First-principles data

* NaGdO2 (I41/amd): r²SCAN shear modulus 56 GPa, Young's modulus 141 GPa
* Ti3AsS3 (P63/m): r²SCAN formation energy -1.44 eV/atom
* Ag2O3 (Fdd2): r2SCAN+rVV10 volume 12.2 Å³/atom [lab value: volume = 12.36 Å³/atom (diffraction)]
* Hf3Ir2CuInSb2 (Imm2), V_Cu (q = 0): r²SCAN change of the net moment by a vacancy 0.97 μB
* MnAu3Sn4 (P3m1), (0001) surface: RPBE adsorption energy of H by RPBE 0.18 eV, adsorption energy of CO by RPBE -0.03 eV, adsorption energy of H less that of CO by RPBE 0.20 eV
* Co2TaSbO6 (P-3), scheme: MBD-FI, parts: layers: HSE06+MBD-FI (on r2SCAN+U+rVV10's structures) exfoliation energy in HSE06+MBD-FI 13.7 meV/Å²
* Sr2IrBe (R3m): r2SCAN+rVV10 density 5.47 g/cm³, energy above competing phases 40 meV/atom, cohesive energy 4.12 eV/atom, states at Fermi level 0.69 per eV per atom
* PbV2O7 (P-31c): r2SCAN+U shear modulus 21 GPa, Young's modulus 50 GPa